At the DFT-r2SCAN level, Ti3BC (space group R-3m) shows a formation energy of -0.74 eV per atom.
At the DFT-PBE level, tetragonal IrMo₂B₂ (space group P4/mbm) shows a formation energy of -0.40 eV per atom.
At the DFT-r2SCAN level, monoclinic HgCu₂S₂ (space group P2₁/c) shows a formation energy of -0.12 eV per atom.
At the DFT-r2SCAN level, tetragonal InLi₂PS₄ (space group I4̄2m) shows a formation energy of -0.83 eV per atom.
Experimentally, CaHCl (P4/nmm) has a formation enthalpy of -504.2 kJ/mol (at 298 K). According to r2SCAN+rVV10, matlockite-type calcium hydride chloride has a formation energy of -1.81 eV per atom.
At the DFT-PBE level, RbBiO3 (space group R-3) shows a formation energy of -1.14 eV per atom.
At the DFT-r2SCAN level, orthorhombic Ru₂LuCaB₄ (space group Pmc2₁) shows a formation energy of -0.51 eV per atom.
According to DFT-r2SCAN, cubic AuSiP (space group P2₁3) has a formation energy of 0.00 eV per atom.
According to DFT-r2SCAN, rhombohedral CrAlN₂ (space group R3̄m) has a formation energy of -1.16 eV per atom.
At the DFT-r2SCAN level, orthorhombic Mg₂BaP₂ (space group Pnma) shows a formation energy of -1.10 eV per atom.
In the lab, MnO (Fm-3m) shows a formation enthalpy of -385.2 kJ/mol (powder, tabulated thermochemical value). According to r2SCAN+U, rhombohedral manganous oxide (MnO) (space group R3m) has a formation energy of -1.88 eV per atom.
At the r2SCAN+rVV10 level, orthorhombic Cs₂(OH)₂·H₂O (space group Imm2) shows a formation energy of -1.35 eV per atom.